C20H19NO4 (P-1): calculated and measured properties

Volume
- measured: 9.79 Å³/atom (173 K, diffraction)
- calculated, rVV10: 9.341 Å³/atom
- calculated, PET-OMAD-S+D3(BJ) (machine-learned potential): 9.162 Å³/atom